Simulation summary

1. Rb$_{4}$PbBr$_{6}$ [R$\bar{3}$c, No. 167]: hybrid DFT (HSE06) calculated E$_{g}$^dir 4.85 eV, calculated band gap in the presence of spin-orbit coupling 3.89 eV, calculated SOC-corrected minimum direct gap 3.93 eV
2. LiY$_{2}$AgSe$_{4}$ [P2/m, No. 10]: hybrid DFT (HSE06) calculated E$_{g}$^dir 2.64 eV, calculated band gap in the presence of spin-orbit coupling 2.33 eV
3. CeNCl [P4/nmm, No. 129]: hybrid DFT (HSE06) calculated E$_{g}$^dir 2.59 eV, calculated band gap in the presence of spin-orbit coupling 2.42 eV, calculated SOC-corrected minimum direct gap 2.53 eV
4. Sr$_{2}$BiGaO$_{6}$ [I4/m, No. 87]: hybrid DFT (HSE06) calculated E$_{g}$^dir 1.82 eV, calculated band gap in the presence of spin-orbit coupling 1.79 eV, calculated SOC-corrected minimum direct gap 1.85 eV
5. Ba$_{2}$CaB$_{6}$O$_{12}$ [R$\bar{3}$, No. 148]: GW (G₀W₀@r2SCAN) calculated E$_{g}$^dir 8.50 eV, quasiparticle residue at the top of the valence band 0.80, QP weight at the CBM 0.87, calculated band gap in the presence of spin-orbit coupling 8.17 eV, calculated SOC-corrected minimum direct gap 8.50 eV [measured: optical gap = 6.97 eV (single crystal, UV transmission cutoff)]
6. Rb$_{2}$HfBrCl$_{5}$ [I4mm, No. 107]: hybrid DFT (HSE06) calculated E$_{g}$^dir 4.90 eV, calculated band gap in the presence of spin-orbit coupling 4.71 eV, calculated SOC-corrected minimum direct gap 4.71 eV
7. AcNiTcO6 [P312]: hybrid DFT (HSE06) calculated E$_{g}$^dir 1.29 eV, calculated band gap in the presence of spin-orbit coupling 1.26 eV
8. Cs$_{2}$SiF$_{6}$ [Fm$\bar{3}$m, No. 225]: hybrid DFT (HSE06) calculated E$_{g}$^dir 9.33 eV, calculated band gap in the presence of spin-orbit coupling 9.32 eV